DFT results

With DFT (r2SCAN), we obtain for HfCdZn₄ (space group F4̄3m) (spin polarization neglected) a ρ_calc of 9.42 g/cm^3, an E_coh per atom of 2.23 eV/atom and a DOS at EF of 0.391 per eV per atom.
Calculations on NaSc2ZrO2N2 (space group R-3m) with DFT (PBEsol) yield a compression modulus of 153 GPa.
Calculations on In4Se3S (space group P63mc) with r²SCAN+rVV10 yield a largest principal value of the r2SCAN BTE lattice thermal conductivity tensor at 300 K of 11.09 W/mK.
With r²SCAN+rVV10, we obtain for Li3ScTiV3Co5Ge5 (space group Imm2) a formation enthalpy of -0.3 eV/atom.
With hybrid DFT (HSE06), we obtain for Zn₄SiAs₄ (space group P4̄3m) a net magnetization of 0.0 μ_B/atom.
Calculations on Cu₂MnSnO₄ (space group P2/m) with DFT (r2SCAN) yield a formation enthalpy of -1.3 eV/atom.
With DFT (r2SCAN), we obtain for tetragonal Mo₂B (space group I4/mcm) a volume per atom of 12 Å^3/atom. In the lab, it shows a volume of 12.15 Å³/atom (diffraction).
Calculations on a Zr₂RhIrGeTe(112) slab (space group Pmm2) with DFT (r2SCAN) (remark: may be polar) yield a surface energy of 1.7 J/m^2.
Calculations on a Ni₂Cr₂Ti₂O₉(011̄2) slab (space group P3̄c1) with r²SCAN+U yield an ionisation energy of 5.7 eV.
Calculations on a TiSnF₆(100) slab (space group P1) with DFT (r2SCAN) (remark: may be polar) yield a surface energy of 0.3 J/m^2.
With r²SCAN+rVV10, we obtain for Bi₂O₃F (space group Amm2) a formation enthalpy of -1.4 eV/atom.
With DFT (PBEsol), we obtain for the (021) surface of NbRuB2 (space group Pmc21) a surface energy of 2.8 J/m^2.
Calculations on MoTeSe (space group R3m) with hybrid DFT (HSE06) yield a computed smallest valence-to-conduction band separation at the same k-point of 1.70 eV and a computed band gap with SOC of 1.14 eV.
With DFT (PBEsol), we obtain for CaTm5MgS8 (space group Immm) a compression modulus of 88 GPa.
Calculations on a Li₅SiSb₄(211) slab (space group P4/m) with DFT (r2SCAN) yield a surface energy of 0.3 J/m^2.
Calculations on BaN₄ (space group Pnma) (wavelength: 532, thickness: 10) with DFT (r2SCAN) yield an α_sol (flat surface) of 43 %, a luminous transmittance in daylight (10 nm film) of 86 %, a spectral bandwidth of optical hyperbolicity of 0.00 eV and a difference in %R between polarizations (λ = 532 nm) of 23 points.